{"formula": "MoPt2-type VPt2", "sg": "Immm", "xc": "DFT-PBEsol", "volume [Å³/atom]": 14.1, "measured": "volume 14.39 Å³/atom (diffraction)"}
{"formula": "PtRhCu2", "sg": "I-4m2", "xc": "MACE-MPA-0 (machine-learned potential)", "volume [Å³/atom]": 13.5}
{"formula": "rock-salt strontium sulfide", "sg": "Fm-3m", "xc": "DFT-r2SCAN", "volume [Å³/atom]": 27.6, "measured": "volume 27.27 Å³/atom (diffraction)"}
{"formula": "Mo2AsP", "sg": "P-6m2", "xc": "DFT-r2SCAN", "volume [Å³/atom]": 15.2}
{"formula": "K2MgCl4", "sg": "I4/mmm", "xc": "PET-MAD-S 1.6 (machine-learned potential)", "volume [Å³/atom]": 27.2}
{"formula": "rock-salt barium sulfide", "case": "at a pressure of 1.5 GPa", "xc": "DFT-PBEsol", "volume [Å³/atom]": 30.8, "measured": "BaS (Fm-3m) at ambient pressure: volume 32.58 Å³/atom (diffraction)"}
{"formula": "ordered Si0.875Ge0.125", "sg": "P-43m", "xc": "Tersoff (force field)", "volume [Å³/atom]": 20.3}
{"formula": "KNa3Cl4", "sg": "Pm-3m", "xc": "DFT-PBE", "volume [Å³/atom]": 25.8}
{"formula": "perovskite potassium zinc fluoride", "sg": "Pm-3m", "case": "at a pressure of 12 GPa", "xc": "PW91", "volume [Å³/atom]": 12.2, "measured": "KZnF3 (Pm-3m) at ambient pressure: volume 13.29 Å³/atom (diffraction)"}
{"formula": "wurtzite gallium nitride", "case": "(0001) biaxial strain, ε = -1%", "xc": "Tersoff (force field)", "volume [Å³/atom]": 11.2, "measured": "unstrained GaN (P63mc): volume 11.52 Å³/atom (diffraction)"}
{"formula": "Mg3Sb2 (magnesium antimonide)", "sg": "C2/m", "xc": "DFT-PBEsol", "volume [Å³/atom]": 25.8, "measured": "Mg3Sb2 (P-3m1): volume 26.18 Å³/atom (diffraction)"}
{"formula": "Ti", "sg": "Fm-3m", "xc": "optB86b-vdW", "volume [Å³/atom]": 16.9, "measured": "Ti (P63/mmc): volume 17.66 Å³/atom (diffraction)"}
{"formula": "Ti2Li", "sg": "P63/mmc", "xc": "DFT-PBEsol", "volume [Å³/atom]": 15.8}
{"formula": "LaYRu4Si4", "sg": "Cmmm", "xc": "DFT (LDA)", "volume [Å³/atom]": 16.5}
{"formula": "Li2O", "sg": "Fm-3m", "case": "at 10 GPa", "xc": "DFT-PBE", "volume [Å³/atom]": 7.5, "measured": "Li2O (Fm-3m) at ambient pressure: volume 8.18 Å³/atom (diffraction)"}
{"formula": "ordered Cd0.25Hg0.75Te", "sg": "P-43m", "xc": "PET-OMAD-S (machine-learned potential)", "volume [Å³/atom]": 34.5}